Calculated properties

| crystal | symmetry | system | functional | remark | result | experiment |
|---|---|---|---|---|---|---|
| Al3B5N8 | P3m1 | - | PBE+D3(BJ) | - | cell parameter a 2.619 Å; c-axis lattice parameter 26.22 Å; density 2.635 g/cm³; average nearest-neighbor distance ⟨d_NN⟩ 1.634 Å; shortest center-to-vertex distance in the N coordination polyhedron 1.512 Å; maximum first-shell bond length around nitrogen 2.017 Å | - |
| SiN2O7 | P63/m | - | revTPSS | doubtful | N(E) within ~0.4 eV of E_F 0.376 states/eV per atom | - |
| MoW2ZrN4 | P3m1 | under uniaxial strain of +3% in the [11-20] direction, other dimensions fixed | PET-OMAD-S (machine-learned potential) | - | strain energy 14.12 meV per atom; axial stress under uniaxial loading (tensile positive) 13.92 GPa | - |
| Na3LiZn2S4 | Imm2 | at 5 GPa | GLLB-SC | - | harmonic mean of the directional hole effective masses 0.695 m0 | - |
| CuSnAl4O8 | C2/m | - | PBE | doubtful: it includes the strain energy of another functional's geometry | formation energy per atom -2.1 eV/atom | - |
| hafnium indium carbide MAX phase | - | - | PBE | - | N(E) within ~0.2 eV of E_F 0.250 states/eV per atom | - |
| ε-Hf3N2 | - | - | r2SCAN | - | N(E) within ~0.2 eV of E_F 0.255 states/eV per atom | - |
| CoTe | P63/mmc | - | r2SCAN+SOC | - | density of states at the Fermi energy 0.660 states/eV per atom | - |
| RhCoRu | P3m1 | - | MACE-MPA-0 (machine-learned potential) | - | volume 13 Å³/atom | - |
| Ga4Ti5 | P63/mcm | uniaxial strain ∥ [0001]: +1% | LDA (VWN) | - | N(E) within ~0.4 eV of E_F 1.105 states/eV per atom | - |
| B2 PtMn | Pm-3m | - | SevenNet-l3i5 (machine-learned potential) | not the ground state | volume 15 Å³/atom | PtMn (P4/mmm): volume 13.79 Å³/atom (diffraction) |
| Ti3HfSi4 | Pm | biaxially strained by +1% in the (001) plane | PBEsol | - | N(E) within ~0.2 eV of E_F 0.292 states/eV per atom; strain energy 2.396 meV per atom; mean in-plane stress σ_∥ (positive = tensile) 2.853 GPa | - |
| Sn4ZnCdO10 | Amm2 | - | LAK | doubtful: it includes the strain energy of another functional's geometry | formation energy per atom -1.8 eV/atom | - |
| Au3Ca3SbPAs | P-6 | - | MACE-MPA-0 (machine-learned potential) | - | Voigt–Reuss–Hill shear modulus 21.23 GPa; modulus of elasticity (Hill average) 57.05 GPa; elastic constant C11 87.08 GPa; elastic constant C12 50.49 GPa; elastic constant C13 48.12 GPa; elastic constant C33 80.75 GPa | - |
| SnLi4O4 | I4/m | - | PBE | doubtful | harmonic mean of the directional hole effective masses 5.138 m0 | - |
| LaC6 | Pm-3m | - | r2SCAN | - | N(E) within ~0.2 eV of E_F 0.341 states/eV per atom | - |
| ThHg2 | P63/mmc | -1.2% biaxial strain in the (10-10) plane | LAK | - | N(E) within ~0.2 eV of E_F 0.276 states/eV per atom | - |
| MoN (molybdenum mononitride) | P63/mmc | sheared by +1.8% between the [1-100] and [0001] axes | PBE | - | calculated band-gap energy 0.0 eV | unstrained MoN (P63mc): band gap 0 eV (a metal, no gap) |
| MoWTe4 | Pmmn | uniaxial strain ∥ [001]: -1.5% | LDA | - | conduction-band effective mass 0.53 m0 | - |
| cubic perovskite barium titanium oxide | - | under uniaxial strain of +1% in the [110] direction, other dimensions fixed | PBEsol | doubtful | harmonic mean of the directional hole effective masses 1.128 m0 | - |
| Au (gold) | Fm-3m | - | PBEsol | - | volume 17 Å³/atom | volume 16.88 Å³/atom (293 K, diffraction) |
| AuNi7 | Fm-3m | - | MACE-MPA-0 (machine-learned potential) | - | lowest ω_opt(Γ) (< 0 if imaginary) 93.84 cm⁻¹ | - |
| BiTeCl (bismuth telluride chloride) | P63mc | - | PBE0 | - | calculated band-gap energy 2.4 eV | band gap 0.77 eV (an absorption edge that doping may raise slightly, at 5 K, by infrared transmission, on thin flakes) |
| rock-salt ScN | Fm-3m | - | PBEsol | without LO-TO splitting | maximum zone-center phonon frequency (no LO-TO splitting) 305 cm⁻¹ | ScN (Fm-3m): highest zone-centre phonon 340.7 cm⁻¹ (film, spectroscopic ellipsometry) |